Task: estimate the PET-OMAD-S (machine-learned potential) result for rhombohedral Al3WHf2 [R-3m] (+1.5% uniaxial strain along [0001]).
Answer: strain energy per atom 2.452 meV atom⁻¹ and uniaxial tensile stress (negative in compression) 3.067 GPa

As measured, unstrained Au (Fm-3m) has a plasma energy of 9.1 eV (Drude plasma energy).
Task: estimate the revTPSS result for gold (+3% uniaxial strain along [110]).
Answer: density of states within about 0.2 eV of the Fermi energy 0.285 states/eV per atom, mean Fermi speed 13.47 10⁵ m/s, Drude plasma energy ħω_p averaged over directions 8.856 eV and ρ0λ averaged over transport directions 8.569 10⁻¹⁶ Ω m²

Q: What does r2SCAN give for tetragonal Ga3Y6Mg2Si [I4mm]?
A: The density of states within about 0.4 eV of the Fermi energy is 0.604 states/eV per atom.

Q: What does PBEsol give for Ba2TiNbO6 [Fm-3m] (at 2 GPa)?
A: The bulk resistivity at room temperature is 14.6 micro-ohm cm.

Q: What does PBEsol+DMFT give for tetragonal IrV?
A: The largest local d moment surviving at long times in the paramagnet is 0.327 μ_B, the maximum instantaneous local moment of a d shell is 1.865 μ_B and the quasiparticle mass enhancement 1/Z is 1.277.

Q: What does r2SCAN give for orthorhombic Cd2Mg2SeTe3 [Fmm2]?
A: The unit-cell parameter a is 9.055 Å, the b is 9.061 Å, the c is 12.71 Å, the ρ is 4.683 g/cm3 and the ⟨dNN⟩ is 2.690 Å.

Q: What does PET-OMat-S (machine-learned potential) give for PbIn4P4Se [R3m] (on the lattice of CdIn4P4Se) (remark: without LO-TO splitting)?
A: The top zone-centre optical mode is 319 cm⁻¹.

Experiment gives unstrained CdS (hawleyite, F-43m) a refractive index of 2.5 (at 589 nm). Experiment gives unstrained CdS (zincblende, F-43m) an electronic permittivity of 5.27.
Q: What does r2SCAN+D4 give for zinc-blende cadmium monosulfide (+1.6% uniaxial strain along [111])?
A: The mean high-frequency relative permittivity is 5.508 and the long-wavelength refractive index n∞ averaged over polarisation directions is 2.347.

Task: estimate the EV93 result for monoclinic TaCa4SbN6 [C2] (remark: doubtful).
Answer: average electron effective mass 0.64 m₀

Task: estimate the r2SCAN result for rhombohedral AuSr2P [R-3m].
Answer: mh* (harmonic average over directions) 0.722 m₀ and ΔE relative to Fm-3m 0.00 meV atom⁻¹

Task: estimate the r2SCAN+SOC result for Ti4PdAg3 [P4/mmm] (on the lattice of Sc4PdAg3).
Answer: calculated bandgap 0.00 eV

Q: What does PET-OMAD-S (machine-learned potential) give for orthorhombic barium bromide iodide [Pnma]?
A: The volume is 35.9 Å3/atom.

Task: estimate the Stillinger-Weber (force field) result for trigonal Hg3Cd5S8 [P3m1] (-1% biaxial strain in the (0001) plane).
Answer: volume 24.6 Å3/atom

Task: estimate the PET-OMat-S (machine-learned potential) result for orthorhombic WMo2TaN4 [Amm2].
Answer: E_form -0.58 eV/atom

Q: What does MACE-MPA-0+D3(BJ) (machine-learned potential) give for Ca2AsPS6 [R3] (+1% biaxial strain in the (0001) plane, other dimensions held) (remark: without LO-TO splitting)?
A: The top zone-centre optical mode is 512 cm⁻¹.

Experimentally, Si2N2O (Cmc21) has a = 8.891, b = 5.478, c = 4.83 Å (diffraction, on the paper's own axes). Experimentally, unstrained Si2N2O (orthorhombic, Cmc21) has a density of 2.81 g/cm³ (theoretical (full) density).
Task: estimate the r2SCAN result for sinoite (disilicon dinitride oxide) (-3% biaxial strain in the (010) plane).
Answer: unit-cell parameter a 8.618 Å, b 5.569 Å, c 4.710 Å, ρ 2.943 g/cm3, ⟨dNN⟩ 1.648 Å and minimum first-shell distance around Si 1.613 Å

Task: estimate the MACE-MPA-0 (machine-learned potential) result for monoclinic PbSnBa2O6 [C2/m] (+1% uniaxial strain along [100]).
Answer: volume 15.6 Å3/atom

Q: What does r2SCAN give for orthorhombic barium trisulfide [Aea2] (+1.2% uniaxial strain along [010])?
A: The softest optical mode frequency at q = 0 (negative if unstable) is 45.53 cm⁻¹, the mean high-frequency relative permittivity is 4.524 and the long-wavelength refractive index n∞ averaged over polarisation directions is 2.127.

Task: estimate the SCAN result for NaLiSc2Se4 [I-4].
Answer: calculated lowest direct bandgap 3.019 eV

Q: What does LDA give for W3Ti [Pm-3n]?
A: The density of states within about 0.2 eV of the Fermi energy is 1.027 states/eV per atom.

Task: estimate the HSE06 result for orthorhombic MgAuCsTe2 [Cmme] (+3% biaxial strain in the (010) plane).
Answer: softest optical mode frequency at q = 0 (negative if unstable) 20.70 cm⁻¹

Q: What does PBEsol give for rhombohedral Ge5SSe3Te [R3m]?
A: The average electron effective mass is 0.13 m₀.

Task: estimate the GAM result for tetragonal magnesium scandium selenide [I-42m].
Answer: static εr 8.9

Task: estimate the LDA result for monoclinic Zn3CdS3Te [Cm] (remark: doubtful: the gap is so narrow that the bands may be crossed or inverted).
Answer: calculated lowest direct bandgap 0.064 eV